Computed values

formula, symmetry, system, theory, remark, result, expt.
InNa3S3, "C2/c, no. 15", -, r2SCAN meta-GGA, -, atomic volume 25.1 Å3/atom, volume 25.03 Å³/atom (diffraction)
NbNaO2, "P6_3/mmc, no. 194", -, r2SCAN meta-GGA, -, atomic volume 10.9 Å3/atom, volume 11.01 Å³/atom (diffraction)
CrZnP2O7, "P-1, no. 2", -, r²SCAN+U, -, shear modulus 52 GPa; Young's modulus E 136 GPa, -
V5CuO12, "C2, no. 5", -, r²SCAN+U, -, E_f -2.21 eV atom⁻¹, -
stibnite-type BiSbSe3, -, -, r2SCAN meta-GGA, -, high-frequency dielectric constant ε_∞ (r2SCAN) 14.97, -
Ga4HgP4Se, "R3m, no. 160", silicon on the phosphorus site, a hydrogen-like model (on r²SCAN's band mass), a hydrogen-like estimate, acceptor energy level E_A measured from the top of the valence band 0.05 eV; distance of the deepest charge transition level from the closer band edge 0.05 eV, -
Bi2CoDy5, "Pnma, no. 62", -, r²SCAN+rVV10, -, shear modulus 31 GPa; Young's modulus E 80 GPa, -
beta-gallium(III) oxide, "C2/m, no. 12", cobalt on the gallium site, "the study of a defect (r²SCAN, against HSE06's band edges)", -, "formation energy of the defect with the Fermi level at mid-gap, under growth conditions that favour it 0.41 eV", -
Ta6CN2, "P-31m, no. 162", aluminum at an interstitial site, r2SCAN meta-GGA, -, Al binding energy (one added atom) -5.83 eV; insertion voltage V_ins (one Al atom added) -1.94 V; relaxation volume Ω_rel of an interstitial aluminum atom 13.2 Å^3; net spin moment change of the simulation cell after inserting one aluminum atom 0.00 μB, -
VSiO3, C2/c, -, HSE06 hybrid DFT, -, theoretical energy gap 3.44 eV, -
AgY3N, "Pm-3m, no. 221", -, r2SCAN meta-GGA, -, atomic volume 22.0 Å3/atom, -
Ni3Na2O5 (10-2), "C2/m, no. 12", -, r²SCAN+U+rVV10, -, electron work function 4.69 eV, -
Pb3Zr5B (0001), "P6_3/mcm, no. 193", -, r2SCAN meta-GGA, -, surface formation energy 1.47 J m-2, -
wolframite-type magnesium molybdate, -, -, HSE06 hybrid DFT, -, theoretical minimum direct energy gap 3.95 eV, "MgMoO4 (C2/m): band gap 4.97 eV (single crystal, optical absorption edge)"
YLiRb2I6, "Fm-3m, no. 225", -, r2SCAN meta-GGA, -, shear modulus 8 GPa; Young's modulus E 20 GPa, -
VTaB3, "Cmcm, no. 63", Pd at infinite dilution, r2SCAN meta-GGA, -, Pd solution enthalpy 1.01 eV; palladium solution energy E_sol at saturation 1.25 eV; misfit volume of Pd 2.8 Å^3, -
MgCu2Ga3, P4mm, -, r2SCAN meta-GGA, -, calculated density 6.28 g/cm3; energy relative to the most stable decomposition products 90 meV/atom; cohesive energy 3.08 eV atom⁻¹; DOS(E_F) 0.32 per eV per atom, -
Sc2TeS2, "Immm, no. 71", -, HSE06 hybrid DFT, -, theoretical energy gap 1.52 eV, -
Zn3Rb2GeP4, "C222, no. 21", -, HSE06 hybrid DFT, -, theoretical energy gap 0.83 eV, -
neodymium monotelluride, "Fm-3m, no. 225", -, r2SCAN meta-GGA, -, atomic volume 32.1 Å3/atom, volume 31.26 Å³/atom (diffraction)
Ta2HfC2 (001), "Immm, no. 71", -, DFT (PBEsol), -, surface formation energy 3.08 J m-2, -
Zr3GeC2, "P6_3/mmc, no. 194", -, r2SCAN meta-GGA, -, theoretical energy gap 0.00 eV, -
Au4Sr3Ge4, "Immm, no. 71", neutral missing strontium atom, r2SCAN meta-GGA, -, M_tot(with vacancy) − M_tot(pristine) 0.00 μB, -
ErTa3O9, P21/m, -, "the study of doping limits (r²SCAN, against HSE06's band edges)", -, p-type pinning level E_pin − E_VBM 1.33 eV; n-type pinning energy below the CBM -0.22 eV, -
CdPb2TeO6, "P2_1/c, no. 14", -, r²SCAN+rVV10, -, calculated density 8.95 g/cm3; energy relative to the most stable decomposition products 8 meV/atom; cohesive energy 4.05 eV atom⁻¹, CdPb2TeO6 (monoclinic): density 8.932 g/cm³ (calculated from X-ray cell)
ZnRhSr2 (101), "Pnma, no. 62", slab: large, r2SCAN meta-GGA, -, oxygen adsorption energy calculated with the r²SCAN functional -2.18 eV; ΔE_CO* (r2SCAN) -2.15 eV; r2SCAN adsorption energy of O relative to that of CO -0.028 eV, -
barium hexathiohypodiphosphate, "P2_1/c, no. 14", -, HSE06 hybrid DFT, -, theoretical energy gap 4.28 eV, "band gap 4.3 eV (powder, 295 K, UV-vis diffuse reflectance)"
K2LiTa6O24P3 (100), "P1, no. 1", -, r2SCAN meta-GGA, may be polar, surface formation energy 0.95 J m-2, -
β-diniobium nitride (11-21), "P-31m, no. 162", -, r2SCAN meta-GGA, -, surface formation energy 2.36 J m-2, -
YCI, "C2/m, no. 12", -, r²SCAN+rVV10, -, atomic volume 24.6 Å3/atom, volume 24.03 Å³/atom (diffraction)
Y5Si4 (102), "P4_12_12, no. 92", -, r2SCAN meta-GGA, -, surface formation energy 1.28 J m-2, -
barium metatantalate, "Pbam, no. 55", -, r2SCAN meta-GGA, -, E_f -3.28 eV atom⁻¹, -